cubic SnCuCoSc (space group F4̄3m) was studied in DFT (PBEsol), where its lowest optical phonon at the zone centre (negative if imaginary) equals 106.7 cm⁻¹.
Within SevenNet-l3i5+D3(BJ) (machine-learned potential), monoclinic ordered In₀.₈Al₀.₂P₀.₂As₀.₈ (space group Cm) is found to have a lowest optical phonon at the zone centre (negative if imaginary) of 49.17 cm⁻¹.
C12Cl8N4Se2 (space group C2/m) was studied in r2SCAN+D3(BJ), where its volume equals 17 Å³ per atom.
Within MACE-MPA-0 (machine-learned potential), trigonal SnCaCl₆ (space group P312) is found to have an elastic constant C44 of 12.00 GPa, a Poisson's ratio (Hill average) of 0.272, a longitudinal speed of sound in a polycrystal of 3.337 km/s, a transverse speed of sound in a polycrystal of 1.868 km/s and an elastic Debye temperature of 203.9 K.
orthorhombic Cr₅Ta₃ (space group Cmmm) was studied in OFR2, where its volume equals 14 Å³ per atom.
Within r2SCAN meta-GGA, triclinic Sr₂S₃ (space group P1̄) is found to have an electron effective mass of 0.45 electron masses.
Within HSE06 hybrid DFT, rhombohedral Mg₂Hf₂C (space group R3̄m) is found to have a formation energy of -0.4 eV per atom.
hexagonal IrZrSb (space group P6̄2m) was studied in PET-MAD-S 1.6 (machine-learned potential), where its bulk modulus equals 165 GPa.
Within r2SCAN meta-GGA, InSbF6 (space group R-3) (on the lattice of InAsF6) (remark: doubtful: two programs disagree under PBEsol) is found to have an electron effective mass of 0.87 electron masses.
Within DFT (PBEsol), Ti2W10Al3Cu (space group Fmm2) is found to have a density of states within about 0.4 eV of the Fermi level of 0.788 states/eV per atom.
rhombohedral MgB₂GeO₆ (space group R3̄) was studied in GW (G₀W₀@r2SCAN), where its calculated smallest direct gap equals 7.885 eV.
monoclinic SnV₃O₈ (space group P2) (biaxial ε_∥ = +1.5%, (100) plane) was studied in r2SCAN meta-GGA, where its longest distance from V to its first shell of neighbours equals 2.107 Å and its strain normal to the (100) plane equals -1.633 %.
AgNCO (space group R3m) was studied in DFT (PBEsol) (remark: without LO-TO splitting), where its highest zone-center phonon equals 2186 cm⁻¹.
Within DFT (PBEsol), trigonal PtCs₂TeO₆ (space group P3̄m1) (remark: doubtful) is found to have an electron effective mass of 4.26 electron masses.
cubic Cu₇Nb (space group Fm3̄m) was studied in SCAN, where its density of states within about 0.2 eV of the Fermi level equals 0.442 states/eV per atom, its spin polarisation near the Fermi level equals 36.35 % and its largest spin moment on one atom equals 1.050 μB.
orthorhombic ordered Mg₀.₄Cd₀.₆Se₀.₂S₀.₂Te₀.₆ (space group C222₁) was studied in DFT (PBEsol), where its volume equals 30 Å³ per atom.
orthorhombic ordered Zr₀.₅Ti₀.₅MoSi (space group Pmn2₁) was studied in DFT (PBEsol), where its lowest optical phonon at the zone centre (negative if imaginary) equals 128.9 cm⁻¹.
rhombohedral B₇NP₃As₃ (space group R3m) was studied in SevenNet-0 (machine-learned potential), where its lowest optical phonon at the zone centre (negative if imaginary) equals -345.8 cm⁻¹.
rock-salt SnTe (space group Fm-3m) was studied in TM, where its volume equals 31 Å³ per atom. In experiments on it, the volume is 31.11 Å³/atom (diffraction).
Within DFT (PBEsol), tetragonal BiCuAg (space group I4/mmm) is found to have a formation energy of 0.1 eV per atom.
tetragonal Pd₃Sc₂Y (space group P4/mmm) (under 10 GPa pressure) was studied in DFT-LDA, where its density of states within about 0.2 eV of the Fermi level equals 0.671 states/eV per atom.
orthorhombic Al₃PtTi₂ (space group Cmmm) was studied in r2SCAN meta-GGA, where its density of states within about 0.2 eV of the Fermi level equals 0.613 states/eV per atom.
Within r2SCAN meta-GGA, Bi2TlS4Cl (space group C2/m) (at 1.5 GPa) is found to have an electron effective mass of 0.31 electron masses.
KAg2PCl6 (space group R3) was studied in HSE06 hybrid DFT, where its calculated band gap equals 3.9 eV.
trigonal HfTa₂SiC₄ (space group P3m1) was studied in r2SCAN meta-GGA, where its density of states within about 0.2 eV of the Fermi level equals 0.328 states/eV per atom, its shear modulus (Hill average) equals 59.11 GPa, its Young's modulus (Hill average) equals 160.8 GPa, its elastic constant C11 equals 293.9 GPa, its elastic constant C12 equals 139.9 GPa and its elastic constant C13 equals 169.0 GPa.
Within HSE06 hybrid DFT, periclase (MgO) is found to have a volume of 9 Å³ per atom. In experiments on it, the volume is 9.33 Å³/atom (diffraction).
monoclinic VMg₂O₃ (space group C2/m) was studied in DFT (PBEsol), where its highest zone-centre vibration of the computed cell equals 648.2 cm⁻¹ and its largest spin moment on one atom equals 2.005 μB.
KLiTlAs (space group R3m) was studied in MVS, where its electron effective mass equals 0.36 electron masses.
rhombohedral ZnAg₂IrSc₄ (space group R3̄m) (under 4 GPa pressure) was studied in PET-MAD-S 1.6 (machine-learned potential), where its volume equals 18 Å³ per atom.
Within DFT (PBEsol), KO (space group Cmce) (-1.5% uniaxial strain along [100]) is found to have a calculated band gap of 2.5 eV.
Within rev-vdW-DF2, Hg4Se3S (space group Pm) is found to have a calculated band gap of 0.7 eV.
orthorhombic Fe₅Ge₂ (space group Ibam) (biaxial ε_∥ = +1%, (001) plane) was studied in r2SCAN meta-GGA (remark: doubtful: it relaxed to a cell whose proportions differ from the given one's by over 8%), where its magnetic moment equals 1.9 μB per atom.